C5H9NO3S (P1): calculated and measured properties

### Volume
| source | value | notes |
|---|---|---|
| HSE06+D3 | 9.274 Å³/atom | calculated |
| HSE06+D3(BJ) | 9.319 Å³/atom | calculated |
| PET-OMat-S+D3(BJ) (machine-learned potential) | 9.05 Å³/atom | calculated |
| r2SCAN+D4 | 9.1 Å³/atom | calculated |
| r2SCAN+D3(BJ) | 9.02 Å³/atom | calculated |
| PBEsol+D3(BJ) | 8.479 Å³/atom | calculated |
| optB88-vdW | 9.02 Å³/atom | calculated |
| MACE-MPA-0+D3(BJ) (machine-learned potential) | 10.17 Å³/atom | calculated |
| rVV10 | 9.098 Å³/atom | calculated |
| experiment | 9.70 Å³/atom | 298 K, diffraction |

### Highest zone-center phonon (calculated without LO-TO splitting)
| source | value | notes |
|---|---|---|
| PET-OMat-S+D3(BJ) (machine-learned potential) | 3385 cm⁻¹ | calculated |
| rVV10 | 3365 cm⁻¹ | calculated |
| HSE06+D3(BJ) | 3557 cm⁻¹ | calculated |
| r2SCAN+D3(BJ) | 3502 cm⁻¹ | calculated |
| experiment | 3390 cm⁻¹ | FTIR |